When orthorhombic Hg2MgSe3 (space group Cmc2_1, no. 36) is calculated with GGA-PBEsol (remark: without LO-TO splitting), the highest zone-center phonon frequency is 275 cm⁻¹.
We ran LDA on tetragonal Cu2CaSiS4 (space group I-42m, no. 121) (remark: without LO-TO splitting) and found that its highest zone-center phonon frequency is 525 cm⁻¹.
When InB3N4 (space group P-43m) is calculated with GGA-PBEsol (remark: without LO-TO splitting), the highest zone-center phonon frequency is 994 cm⁻¹.
We ran PET-OMat-S+D3(BJ) (machine-learned potential) on orthorhombic AuS2Cl (space group C222_1, no. 20) (remark: without LO-TO splitting) and found that its highest zone-center phonon frequency is 642 cm⁻¹.
When FrLi3S2 (space group P-3m1) is calculated with PET-MAD-S 1.6 (machine-learned potential) (remark: without LO-TO splitting), the highest zone-center phonon frequency is 622 cm⁻¹.
When monoclinic In4Hg4Sr3Ba (space group Pm, no. 6) (on the lattice of BaSr3Zn4In4) is calculated with r²SCAN (remark: without LO-TO splitting), the highest zone-center phonon frequency is 160 cm⁻¹.
We ran r²SCAN on trigonal Sn6SiC (space group P3m1, no. 156) (remark: without LO-TO splitting) and found that its highest zone-center phonon frequency is 532 cm⁻¹.
We ran PET-OMat-S (machine-learned potential) on CsSbBr6 (space group R-3) (on the lattice of CsSbCl6) (remark: without LO-TO splitting) and found that its highest zone-center phonon frequency is 212 cm⁻¹.
When delafossite CuScO2 (space group R-3m, no. 166) (+1% biaxial strain in the (11-20) plane) is calculated with r²SCAN (remark: without LO-TO splitting), the highest zone-center phonon frequency is 682 cm⁻¹.
We ran r²SCAN on rhombohedral ZnRh2Ba2 (space group R-3m, no. 166) (remark: without LO-TO splitting) and found that its highest zone-center phonon frequency is 207 cm⁻¹.
We ran rVV10 on monoclinic TiSe2Br2 (space group C2/m, no. 12) (remark: without LO-TO splitting) and found that its highest zone-center phonon frequency is 317 cm⁻¹.
When ZrTa2N (space group P4/nmm) is calculated with GGA-PBEsol (remark: without LO-TO splitting), the highest zone-center phonon frequency is 579 cm⁻¹.
We ran GGA-PBEsol on monoclinic Ga2Cu2SO3 (space group Cm, no. 8) (on the lattice of Cu2In2SO3) (remark: without LO-TO splitting) and found that its highest zone-center phonon frequency is 642 cm⁻¹.
When orthorhombic ordered InP0.4Sb0.6 (space group Imm2, no. 44) is calculated with PET-MAD-S 1.6 (machine-learned potential) (remark: without LO-TO splitting), the highest zone-center phonon frequency is 312 cm⁻¹.
When tetragonal RuRbKSe2Cl4 (space group I-4m2, no. 119) is calculated with r²SCAN (remark: without LO-TO splitting), the highest zone-center phonon frequency is 343 cm⁻¹.
When monoclinic NaK3Te4O10 (space group Pm, no. 6) is calculated with r2SCAN+D3(BJ) (remark: without LO-TO splitting), the highest zone-center phonon frequency is 834 cm⁻¹.
We ran GGA-PBEsol on orthorhombic WSi3C4 (space group Amm2, no. 38) (-3% biaxial strain in the (001) plane) (remark: without LO-TO splitting) and found that its highest zone-center phonon frequency is 845 cm⁻¹.
We ran GGA-PBEsol on tetragonal Li4OBr2 (space group I4/mmm, no. 139) (+0.75% uniaxial strain along [110]) (remark: without LO-TO splitting) and found that its highest zone-center phonon frequency is 514 cm⁻¹.
We ran GGA-PBEsol on orthorhombic Ga3P2Sb (space group Imm2, no. 44) (remark: without LO-TO splitting) and found that its highest zone-center phonon frequency is 362 cm⁻¹. In the lab, Ga3P2Sb (alloy, F-43m) shows a highest zone-centre phonon of 335 cm⁻¹ (film, Raman scattering).
When CuPb2As3 (space group Cc) is calculated with GGA-PBEsol (remark: without LO-TO splitting), the highest zone-center phonon frequency is 246 cm⁻¹.
When SrIrZn2 (space group R3m) (-4.5% biaxial strain in the (0001) plane) is calculated with HSE12s (remark: without LO-TO splitting), the highest zone-center phonon frequency is 273 cm⁻¹.
When monoclinic InPdPt (space group C2/m, no. 12) is calculated with MACE-MPA-0 (machine-learned potential) (remark: without LO-TO splitting), the highest zone-center phonon frequency is 168 cm⁻¹.
We ran r²SCAN on SrPb2S3 (space group P-3m1) (remark: without LO-TO splitting) and found that its highest zone-center phonon frequency is 248 cm⁻¹.
We ran HSEsol on orthorhombic In4NAs3 (space group Amm2, no. 38) (-2.25% biaxial strain in the (001) plane) (remark: without LO-TO splitting) and found that its highest zone-center phonon frequency is 466 cm⁻¹.
When L10 PtCo is calculated with GGA-PBEsol (remark: without LO-TO splitting), the highest zone-center phonon frequency is 225 cm⁻¹.
When orthorhombic CoSi (cobalt monosilicide) (space group Pnma, no. 62) is calculated with HSE06 (remark: without LO-TO splitting), the highest zone-center phonon frequency is 439 cm⁻¹. Experimentally, CoSi (B20 cubic, P213) has a highest zone-centre phonon of 423.4 cm⁻¹ (single crystal, 40 K, inelastic neutron scattering).
We ran MACE-MPA-0 (machine-learned potential) on tetragonal NbAgNa2O4 (space group I-42m, no. 121) (remark: without LO-TO splitting) and found that its highest zone-center phonon frequency is 755 cm⁻¹.
When RbAu2PSe4 (space group I222) (at 1.5 GPa) is calculated with HSE06 (remark: without LO-TO splitting), the highest zone-center phonon frequency is 446 cm⁻¹.
We ran PET-OMat-S (machine-learned potential) on cubic AuCuY2 (space group Fm-3m, no. 225) (remark: without LO-TO splitting) and found that its highest zone-center phonon frequency is 153 cm⁻¹.
We ran r²SCAN on tetragonal Al4Ru2Ti3Sc3 (space group I4/mmm, no. 139) (+4.5% shear strain between [100] and [001]) (remark: without LO-TO splitting) and found that its highest zone-center phonon frequency is 367 cm⁻¹.
When D1a Ni4W (+2.4% uniaxial strain along [110], other dimensions held) is calculated with r²SCAN (remark: without LO-TO splitting), the highest zone-center phonon frequency is 261 cm⁻¹.
We ran GGA-PBEsol on orthorhombic AlInB2P4 (space group Pmm2, no. 25) (at 5 GPa) (remark: without LO-TO splitting) and found that its highest zone-center phonon frequency is 678 cm⁻¹.